Computed values

AlNb4N3 (P63/mmc) by r²SCAN => volume 12.5 Å³ per atom
HfZr2TiTe8 (P2/m), at 2 GPa by r²SCAN => density of states within about 0.4 eV of the Fermi level 0.322 states/eV per atom
alpha-silver gallate (R-3m), uniaxial strain ∥ [0001]: -0.8% by HSE06 => volume 12.0 Å³ per atom [experiment: unstrained AgGaO2 (Pna21): volume 13.59 Å³/atom (293 K, diffraction)]
Sc3Ti5N8 (R-3m) by MACE-MPA-0 (machine-learned potential) => bulk modulus 240 GPa
Sn3CuAgAu7 (Imm2) by PET-OMat-S (machine-learned potential) => volume 19.1 Å³ per atom
Zn2SnGeP4 (C2), C2 order by LDA (remark: doubtful: it includes the strain energy of another functional's geometry) => energy relative to the I-4 order 1.916 meV/atom
IrTi6S2 (P-62m) by LDA => density of states within about 0.2 eV of the Fermi level 0.651 states/eV per atom
Au4BSi (C2/m) by r2SCAN-L => density of states within about 0.2 eV of the Fermi level 0.281 states/eV per atom